Simulation summary

DFT-LDA run on trigonal CoAgAs2 (cobalt silver arsenide) (space group No. 164), (11-20) facet, 5.7 Å slab finished: work function = 5.03 eV
r²SCAN run on cubic NiCu2Al intermetallic (space group No. 216), (110) facet, 8.1 Å slab finished: work function = 4.84 eV
HSE run on BCSc, (11-20) film, thickness ≈ 7 Å, Li substituted for the outermost Sc finished: work function = 3.48 eV
optB86b-vdW run on FeB-type TiSi (space group Pnma), (100) surface, 9.7 Å film finished: work function = 3.18 eV
rev-vdW-DF2 run on GeBiSbTe4 (space group R3m), sheet, 2 layers (remark: doubtful) finished: work function = 5.37 eV
GGA-PBEsol run on hexagonal SnAl2 intermetallic (space group No. 180), (11-20) facet, 11.2 Å slab finished: work function = 4.21 eV
GGA-PBEsol run on NiAgIn3 (space group P3m1), (11-20) surface, 9.3 Å film finished: work function = 4.32 eV
GGA-PBEsol run on MoRh (space group P-6m2), (11-20) surface, 4.1 Å film finished: work function = 4.58 eV
GGA-PBEsol run on orthorhombic CsSi (cesium silicide) (space group No. 63), (001) facet, 9.7 Å slab finished: work function = 1.90 eV
revPBE run on rhombohedral CoOPtSe(11-20) surface (space group No. 160), 7.9 Å slab finished: work function = 4.59 eV
GGA-PBEsol run on MnCo2Ge (space group Fm-3m), (110) surface, 6.0 Å film finished: work function = 4.74 eV
GGA-PBEsol run on PdF4 (space group I41md), (110) surface, 9.3 Å film finished: work function = 8.55 eV
GGA-PBE run on orthorhombic ZrTa2Si6 (zirconium tantalum silicide) (space group No. 21), (001) facet, 6.7 Å slab finished: work function = 4.08 eV
GGA-PBE run on rock-salt TaC (space group Fm-3m), (001) surface, 17.9 Å film finished: work function = 3.58 eV [measured: work function = 4.3 eV ((001) face, experiment quoted from Aizawa)]
vdW-DF-C09 run on trigonal CNNb2(11-20) surface (space group No. 156), 5.0 Å slab finished: work function = 3.89 eV
PBE+D3 run on monoclinic PbGe5 (lead germanide) (space group No. 12), (001) facet, 9.8 Å slab finished: work function = 4.17 eV
GGA-PBE run on cubic In(110) surface (space group No. 229), 10.8 Å slab finished: work function = 3.74 eV [measured: In (I4/mmm): work function = 4.09 eV (polycrystal, photoelectric effect)]
r2SCAN+D3(BJ)-ATM run on HfPtSe2Te2, neutral Te-site vacancy (next to 1 Hf and 2 Pt) in a sheet, calculated in a cell of 36 atoms (remark: doubtful) finished: work function = 4.91 eV
GGA-PBE run on AgCuAu2Sn2 (space group Immm), (100) surface, 8.1 Å film finished: work function = 4.37 eV
GGA-PBE run on orthorhombic VS (vanadium sulfide) (space group No. 62), (100) facet, 11.7 Å slab finished: work function = 4.97 eV
GGA-PBE run on Cu3Sb (copper antimonide), (100) film, thickness t ≈ 9 Å finished: work function = 4.33 eV
GGA-PBE run on CuSe2 (space group Pnnm), (100) surface, 10.1 Å film finished: work function = 5.01 eV
optB88-vdW run on orthorhombic CN2Nb3(010) surface (space group No. 71), 4.4 Å slab finished: work function = 3.54 eV
vdW-DF-cx run on NbSSe, neutral Se-on-Nb antisite defect in a sheet, calculated in a cell of 36 atoms (remark: doubtful) finished: work function = 5.86 eV